DFT results

rhombohedral antimony in #166, under biaxial strain of +2% in the (0001) plane by PBE+SOC (remark: doubtful) -> density of states within about 0.2 eV of the Fermi level 0.095 states/eV per atom
Sb2Te3 in R-3m by r2SCAN+rVV10 -> volume 33.0 Å³/atom; vs expt.: volume = 31.97 Å³/atom (302 K, diffraction)
monoclinic LiS2Sb in #15 by PET-MAD-S 1.6 (machine-learned potential) -> energy relative to the R3m structure -149.4 meV/atom
monoclinic C8Ta3Ti4V in #12, under uniaxial strain of +2.4% in the [001] direction by WC (remark: doubtful: the average over energy may be far from the value at the Fermi level itself, and can even change the other way) -> density of states within about 0.4 eV of the Fermi level 0.354 states/eV per atom
Ca2TiNbO6 in P4/mmm by DFT-LDA -> density of states within about 0.2 eV of the Fermi level 0.190 states/eV per atom
YNb3C3 in P-6m2, +3% biaxial strain in the (0001) plane, other dimensions held by PET-OMAD-S (machine-learned potential) (remark: doubtful: it relaxed to a cell whose proportions differ from the given one's by over 8%) -> energy relative to the unstrained cell 31.82 meV/atom, mean in-plane stress, positive in tension 10.17 GPa
tetragonal F6MnNaV in #102 by PBE+U -> largest spin moment on one atom 4.680 μB
GaInNb2S4Se4, 2D sheet, keeping the ScInNb2S4Se4 lattice by HSE06 hybrid DFT (remark: doubtful) -> electron affinity 5.32 eV
orthorhombic O4SnZn3 in #44 by DFT (PBEsol) -> theoretical smallest direct gap 1.887 eV
alpha-CsPbI3 in Pm-3m by DFT (PBEsol) -> mean electron mass 0.15 m_e
HfNb2N3 in P2/m, at 15 GPa by DFT (PBE) -> volume 10.6 Å³/atom
rhombohedral MoS6TaV2 in #146 by DFT (PBEsol) (remark: doubtful: it includes the strain energy of another functional's geometry) -> energy of formation -0.89 eV/atom
InAlO3 in R-3c by WC -> theoretical band gap 1.91 eV
tetragonal MgS2Sn in #123 by PET-OMat-S (machine-learned potential) -> bulk modulus 63 GPa
fcc Ir in Fm-3m by PET-OMAD-S (machine-learned potential) -> shear modulus (Hill average) 260.1 GPa, Young's modulus (Hill average) 637.1 GPa, elastic constant C11 675.3 GPa, elastic constant C12 240.9 GPa, elastic constant C44 293.4 GPa, Poisson's ratio (Hill average) 0.225; vs expt.: shear modulus = 210 GPa (fcc), Young's modulus = 524 GPa (bulk value), C11 = 600 GPa (fcc, 298 K, adiabatic), C12 = 242 GPa (single crystal, 300 K), C44 = 256 GPa (single crystal, 300 K), Poisson's ratio = 0.262 (A1 (fcc))
trigonal MgSSeZn in #156, under biaxial strain of +1% in the (0001) plane by DFT (PBE) -> static permittivity 9.1